First-principles data

Compound  Symmetry  Functional  Formation energy from the elements [eV atom⁻¹]  experiment
Nb$_{2}$CAs MAX phase  -  LAK  -0.7  -
Co2Si  Pnma  DFT (r2SCAN)  -0.3  formation enthalpy -123 kJ/mol (powder, 298 K, Knudsen effusion mass spectrometry)
B2 ScCu  -  B3LYP  -0.3  -
brownmillerite Sr$_{2}$Co$_{2}$O$_{5}$  Ima2  revTPSS  -1.8  -